First-principles data

HSE06 predicts that orthorhombic CaGeF4 [Amm2, no. 38] has a theoretical band gap of 5.18 eV.
When unstrained Ru (P63/mmc) is measured, the band gap is 0 eV (a metal, no gap). PBEsol predicts that hcp ruthenium [P63/mmc, no. 194] (ε_[11-20] = -1.5%, uniaxial) has a theoretical band gap of 0.00 eV.
r2SCAN predicts that orthorhombic Ag4ZnCuAl2 intermetallic [Cmmm, no. 65] has a theoretical band gap of 0.00 eV.
HSE06 predicts that Ti4Pt4In2BiSb [I-4] (+4.5% uniaxial strain along [110], other dimensions held) has a theoretical band gap of 1.04 eV.
LDA predicts that hexagonal Sr2Si3Al [P-6m2, no. 187] (using the Sr2Ga3Al cell parameters) has a theoretical band gap of 0.00 eV.
evGW0@r²SCAN predicts that TlCu2InCl6 [R-3] (at 4 GPa) has a theoretical band gap of 3.64 eV.
HSE06 predicts that tetragonal V5RhGa2 intermetallic [P-4m2, no. 115] has a theoretical band gap of 0.00 eV.
When LiAsSe2 (Cc) is measured, the band gap is 1.06 eV (powder). PBE0 predicts that rhombohedral LiAsSe2 [R3m, no. 160] has a theoretical band gap of 1.70 eV.
PBE0 gives Li2LaAlO4 [I-42m] (+0.8% biaxial strain in the (110) plane) a theoretical band gap of 7.26 eV.
B3LYP gives monoclinic mercury magnesium zinc sulfide Hg2MgZn3S6 [Cm, no. 8] (applied [001]–[010] shear of +2.25%) a theoretical band gap of 2.13 eV.
LDA predicts that tetragonal RuCoNiAl3 intermetallic [P4mm, no. 99] has a theoretical band gap of 0.00 eV.
WC gives trigonal SrCaAg2Ga2 intermetallic [P-3m1, no. 164] a theoretical band gap of 0.00 eV.
PBEsol predicts that SrLa2Zn3 [P4/mmm] (on the lattice of CaLa2Zn3) has a theoretical band gap of 0.00 eV.
LDA predicts that Ga3AlN2As2 [Cmm2] has a theoretical band gap of 0.00 eV.
HSE06 predicts that trigonal KMgTeI [P3m1, no. 156] has a theoretical band gap of 3.38 eV.
SCAN gives BaLaAu2As2 [P-3m1] (on the lattice of BaLaNi2As2) a theoretical band gap of 0.00 eV.